YScAl2N4 in Pmm2, (001)-plane biaxial strain: -3% by SevenNet-l3i5 (machine-learned potential) -> volume 10.5 Å³/atom
Fe6GaSn in P4/mmm by GGA-PBEsol -> volume 12.4 Å³/atom
ordered PtGe0.5Si0.5 in Pmma by GGA-PBE -> volume 15.6 Å³/atom
ZrSn3S8 in R-3m by GGA-PBEsol -> volume 23.1 Å³/atom
GeMgSeTe in P4/mmm by DFT-LDA -> volume 22.9 Å³/atom
LiO2 in Fd-3m by MACE-MPA-0 (machine-learned potential) -> volume 18.1 Å³/atom [experimental value: LiO2 (Fm-3m): volume = 8.59 Å³/atom (diffraction)]
orthorhombic BaTiO3, (010)-plane biaxial strain: -1.5% by GGA-PBEsol -> volume 12.4 Å³/atom [experimental value: unstrained BaTiO3 (Amm2): volume = 12.85 Å³/atom (diffraction)]
NiRu in R-3m by GGA-PBEsol -> volume 12.1 Å³/atom
Nb2MoReS8 in Pmm2, -1.6% axial strain in the [100] direction by PBE+D3(BJ) -> volume 17.5 Å³/atom
W6HgSiSe6 in P-6 by GFN1-xTB (tight binding) -> volume 19.9 Å³/atom
MnFePt2Ni4 in C2/m by GGA-PBE -> volume 12.7 Å³/atom
SnGe in C2/m, +1.5% biaxial strain in the (010) plane by PET-OMat-S (machine-learned potential) -> volume 24.2 Å³/atom
Cu2ZnPbO4 in P-3m1 by GGA-PBE (remark: doubtful) -> volume 15.0 Å³/atom
ordered Sn0.5Si0.5O2 in P2, (001)-plane biaxial strain: +1% by GGA-PBEsol -> volume 15.1 Å³/atom
Si5C3 in R3m, at 1 GPa by PBE+D3(BJ) -> volume 11.2 Å³/atom
GeSi5N8 in Pm, +2% biaxial strain in the (001) plane by GFN1-xTB (tight binding) -> volume 11.8 Å³/atom